Calculated properties

Within DFT (LDA), the (100) HInO₂ surface (Pmn2₁) (4.9 Å thick layer) is found to have an electron affinity of 4.78 eV.

ZrHfS₄ (P2/m) was studied in PBE+D3(BJ), where its volume equals 21.7 Å³/atom.

Within PET-OMAD-S (machine-learned potential), Ga2AsP (Cm) is found to have a volume of 21.3 Å³/atom.

Within DFT-PBEsol, 1T-PtSe2 (P-3m1) is found to have a lattice constant a of 3.761 Å and a lattice constant c of 4.858 Å. Experiment gives it a = 3.732, c = 5.072 Å (CdI2 type).

Within rev-vdW-DF2, a freestanding sheet of ReMoSe₄ (Cm) (2 ML) is found to have a work function of 4.28 eV.

Within PBE+D3(BJ), neutral Va_Mo in MoWSe₃Te (Imm2) (24-atom host supercell) is found to have a mean outward shift of the defect site's first shell of neighbours of 0.015 Å and a largest shift of a host atom of 0.466 Å.

TiSiC₂ (P3m1) was studied in DFT-PBEsol, where its lattice constant a equals 3.187 Å and its lattice constant c equals 15.85 Å.

Within DFT-HSE06, a freestanding sheet of BiSbTe₃ is found to have a computed band gap of 1.17 eV.

Within DFT-PBE, the (010) TiRuO₄ surface (Cmmm) (6.7 Å thick layer) is found to have a density of states within about 0.2 eV of the Fermi level of 0.505 states/eV per atom, a spin polarisation near the Fermi level of -32.93 % and a largest spin moment on one atom of 0.866 μB.

Within PET-OMat-S (machine-learned potential), Os₂Hf Laves phase is found to have an energy of formation of -0.41 eV/atom.

Within PBE0, N_O (3-fold site) in M'-type TaYO₄ (doped with 3.12% nitrogen) is found to have a computed gap between filled and empty levels of 3.331 eV, a net spin moment of the cell of 1 μB and a largest spin moment on one atom of 0.598 μB.

Within DFT-PBE, BeGePAs (R3m) is found to have a lattice constant a of 3.784 Å, a lattice constant c of 18.34 Å, a density of 4.107 g/cm³, a mean distance to the nearest neighbour of 2.257 Å and a shortest distance between two atoms of 2.188 Å.

Within PBE+D3(BJ), a neutral H interstitial in Se (P3121) (27-atom cell) is found to have a largest shift of a host atom of 0.391 Å.

the (110) Mo surface (15.4 Å thick layer) was studied in DFT (LDA), where its work function equals 4.86 eV. Measurements on the (110) surface of Mo (Im-3m) find a work function of 4.95 eV ((110) face).

Within DFT-PBEsol, Ga₂AlF₉ (P-3m1) is found to have a bulk modulus of 123 GPa.

A freestanding sheet of TiAsCl was studied in DFT-PBEsol, where its lattice constant a equals 3.455 Å and its height between the outermost atoms equals 3.020 Å.